zincblende GaN | AM05 | V/N: 11.5 Å³ per atom; vs observed: GaN (P63mc): volume = 11.52 Å³/atom (diffraction)
ordered W0.25Mo0.75S0.75Se1.25 (P3m1, No. 156), (0001) biaxial strain, ε = -3% | GFN1-xTB (tight binding) (remark: doubtful: it relaxed to a cell whose proportions differ from the given one's by over 8%) | V/N: 17.8 Å³ per atom
S2Se2SnV, isolated sheet, uniaxially strained in-plane by -0.75%, normal to a shortest lattice vector | DFT-PBE | net spin moment: 0.13 Bohr magnetons per atom
Co2SiO4 (Fd-3m), no spin | SCAN | density of states N(E) averaged over approximately EF ± 0.4 eV: 0.945 states/eV per atom